First-principles data

Within r²SCAN+rVV10, Cs2AgHgCl6 (space group I4/mmm) is found to have a largest atomic moment of 0.28 μB, a magnetisation of 0.00 T and a lead of parallel spins over the best other order of -29 meV per magnetic atom.

Within PBE, CsFe<sub>2</sub>F<sub>6</sub> (space group No. 227) is found to have a largest atomic moment of 3.66 μB, a magnetisation of 0.00 T, a size of the spin polarisation at Fermi level of 0.0 % and a lead of parallel spins over the best other order of -72 meV per magnetic atom.

Sr2FeO2(BO3) (space group P-421m) was studied in r²SCAN+U, where its largest atomic moment equals 3.79 μB, its magnetisation equals 0.00 T and its lead of parallel spins over the best other order equals -187 meV per magnetic atom.

Ba2CrTcO6 (space group R-3m) was studied in r²SCAN+U, where its largest atomic moment equals 2.28 μB, its magnetisation equals 0.09 T, its size of the spin polarisation at Fermi level equals 100 % and its lead of parallel spins over the best other order equals -156 meV per magnetic atom.

Within r2SCAN, barium monoferrite (space group No. 15) is found to have a largest atomic moment of 3.46 μB, a magnetisation of 0.00 T and a lead of parallel spins over the best other order of -459 meV per magnetic atom. Experimentally, BaFe2O4 (gamma, stuffed tridymite, orthorhombic Cmc2_1, Cmc21) has an ordered moment of 3.74 μB (for Fe, 300 K, neutron powder diffraction).

Ba3Gd2O5Br2 (space group I4/mmm) was studied in r²SCAN+rVV10, where its largest atomic moment equals 6.78 μB, its magnetisation equals 0.00 T and its lead of parallel spins over the best other order equals -1 meV per magnetic atom.

NaZnMnI<sub>5</sub> (space group No. 146) was studied in r2SCAN, where its largest atomic moment equals 4.37 μB, its magnetisation equals 0.00 T and its lead of parallel spins over the best other order equals -1 meV per magnetic atom.

Within r2SCAN, Cs<sub>2</sub>Ni<sub>3</sub>S<sub>2</sub> (space group No. 166) is found to have a largest atomic moment of 0.67 μB, a magnetisation of 0.12 T, a size of the spin polarisation at Fermi level of 100 % and a lead of parallel spins over the best other order of 0.0 meV per magnetic atom.

Lu<sub>6</sub>Co<sub>6</sub>Ni<sub>16</sub>Al (space group No. 166) was studied in r2SCAN, where its largest atomic moment equals 1.65 μB, its magnetisation equals 0.39 T, its size of the spin polarisation at Fermi level equals 58 % and its lead of parallel spins over the best other order equals 64 meV per magnetic atom.

Within r²SCAN+rVV10, RaBaFe<sub>2</sub>O<sub>5</sub> (space group No. 5) is found to have a largest atomic moment of 3.42 μB, a magnetisation of 0.00 T and a lead of parallel spins over the best other order of -326 meV per magnetic atom.

Within r²SCAN+U, NiMnMoO<sub>6</sub> (space group No. 149) is found to have a largest atomic moment of 2.53 μB, a magnetisation of 0.13 T and a lead of parallel spins over the best other order of -34.5 meV per magnetic atom.

Ca<sub>5</sub>Mn<sub>4</sub>O<sub>9</sub> (space group No. 139) was studied in r²SCAN+U, where its largest atomic moment equals 4.28 μB, its magnetisation equals 0.00 T and its lead of parallel spins over the best other order equals -20.6 meV per magnetic atom.